Calculated properties

Q: What does HSE06 give for CuAg2VS3Se [Cm]?
A: The mean atomic volume is 25.5 Å3/atom.

Task: estimate the MACE-MPA-0 (machine-learned potential) result for IrIn2 [Fddd] (-2.25% uniaxial strain along [100]).
Answer: mean atomic volume 20.3 Å3/atom

Q: What does PBEsol give for Sr2AlNbO6 [Fm-3m] (+3% biaxial strain in the (001) plane)?
A: The mean atomic volume is 12.2 Å3/atom.

Q: What does LDA give for KAgCl$_3$ [R$\bar{3}$c, no. 167] (+1.6% biaxial strain in the (0001) plane)?
A: The mean atomic volume is 23.5 Å3/atom.

Q: What does r2SCAN give for Mg2CrTaN4 [P2/m] (-0.75% uniaxial strain along [100])?
A: The mean atomic volume is 9.9 Å3/atom.

Task: estimate the PBEsol result for C14 TaCr$_2$.
Answer: mean atomic volume 13.5 Å3/atom
When it is measured, the volume is 14.11 Å³/atom (diffraction).

Q: What does PBEsol give for VCrB$_2$ [Pm, no. 6]?
A: The mean atomic volume is 8.5 Å3/atom.

Task: estimate the BLYP+D3(BJ) result for MgHg$_3$S$_4$ [R3m, no. 160] (+1.6% biaxial strain in the (0001) plane).
Answer: mean atomic volume 26.1 Å3/atom

Q: What does r2SCAN give for PuSn$_3$ [Pm$\bar{3}$m, no. 221] (remark: not the ground state)?
A: The mean atomic volume is 25.6 Å3/atom.
When PuSn3 (Pm-3m) is measured, the volume is 24.81 Å³/atom (diffraction).

Q: What does HSE06 give for Pb2Zn2S3Te [Amm2]?
A: The mean atomic volume is 28.0 Å3/atom.

Task: estimate the LDA result for Br [I4/mmm, no. 139].
Answer: mean atomic volume 26.3 Å3/atom
Experimentally, Br (Cmce) has a volume of 31.89 Å³/atom (5 K, diffraction).

Q: What does PBEsol give for Hf2NbNi4Ge4 [Immm]?
A: The mean atomic volume is 14.2 Å3/atom.

Q: What does PET-OMAD-S (machine-learned potential) give for Pb$_4$Sn$_3$S$_6$Se [Cm, no. 8] (+2% uniaxial strain along [010])?
A: The mean atomic volume is 25.3 Å3/atom.

Task: estimate the HSE12s result for MoNi$_7$ [P$\bar{6}$m2, no. 187] (+1% biaxial strain in the (0001) plane).
Answer: mean atomic volume 11.0 Å3/atom

Task: estimate the r2SCAN result for AgGa$_2$PSe$_2$ [I$\bar{4}$m2, no. 119].
Answer: mean atomic volume 23.2 Å3/atom

Task: estimate the PBEsol result for Ta$_7$Cu$_6$ [R$\bar{3}$m, no. 166].
Answer: mean atomic volume 14.7 Å3/atom

Q: What does PET-OMat-S (machine-learned potential) give for Cd$_5$Mg$_2$Te$_7$ [R3m, no. 160]?
A: The mean atomic volume is 35.8 Å3/atom.

Task: estimate the PET-MAD-S 1.6+D3(BJ) (machine-learned potential) result for FrCu$_3$S$_2$ [P$\bar{3}$m1, no. 164] (remark: doubtful: it relaxed to a cell whose proportions differ from the given one's by over 8%).
Answer: mean atomic volume 27.2 Å3/atom

Q: What does rev-vdW-DF2 give for Pd$_3$TiTeSe$_7$ [Cm, no. 8]?
A: The mean atomic volume is 21.4 Å3/atom.

Q: What does r2SCAN give for Sb$_4$MnSe$_8$ [R$\bar{3}$m, no. 166]?
A: The mean atomic volume is 26.3 Å3/atom.

Q: What does HSE06 give for Mg$_3$HgZnS$_5$ [R3m, no. 160]?
A: The mean atomic volume is 22.7 Å3/atom.

Task: estimate the PET-OMAD-S (machine-learned potential) result for Cd$_2$HfZrN$_4$ [Imma, no. 74] (Imma order with 62% unlike pairs).
Answer: mean atomic volume 12.3 Å3/atom

Q: What does PBEsol give for In$_3$AsS$_3$ [Cm, no. 8] (-0.75% biaxial strain in the (010) plane)?
A: The mean atomic volume is 27.0 Å3/atom.

Task: estimate the r2SCAN result for NiPbH6 [R-3m].
Answer: mean atomic volume 9.1 Å3/atom

Q: What does HSE06+D3(BJ) give for C$_2$H$_5$Cl [P2$_1$/c, no. 14] (at 1 GPa)?
A: The mean atomic volume is 9.6 Å3/atom.
In experiments on C2H5Cl (P21/c) at ambient pressure, the volume is 10.85 Å³/atom (100 K, diffraction).

Q: What does r2SCAN give for Hf$_3$TiN$_2$ [Amm2, no. 38]?
A: The mean atomic volume is 14.5 Å3/atom.

Task: estimate the PBEsol result for Ta2Mo5 [R-3m].
Answer: mean atomic volume 15.9 Å3/atom

Task: estimate the PBEsol result for Sr$_2$TeSe$_2$ [I4/mmm, no. 139] (at 2 GPa).
Answer: mean atomic volume 28.3 Å3/atom

Q: What does r2SCAN give for FePtNi$_{14}$ [Amm2, no. 38]?
A: The mean atomic volume is 11.0 Å3/atom.

Q: What does PET-OMat-S (machine-learned potential) give for Nb2TiN3 [Immm] (-3% biaxial strain in the (100) plane)?
A: The mean atomic volume is 10.2 Å3/atom.

Task: estimate the PET-OMat-S (machine-learned potential) result for Ir$_4$CuNi$_3$ [Fmm2, no. 42].
Answer: mean atomic volume 13.0 Å3/atom

Q: What does r2SCAN give for NaSnBi [P6$_3$mc, no. 186]?
A: The mean atomic volume is 33.3 Å3/atom.